Computed values

At the a learned potential, at 300 K with vibrations, on a structure that the potential relaxed and DFT didn't level, MgTi<sub>2</sub>O<sub>5</sub> (magnesium dititanate) (Cmcm) shows a volume at 300 K from a machine-learned potential including vibrational effects of 11.36 Å^3/atom. When it is measured, the volume is 11.37 Å³/atom (diffraction).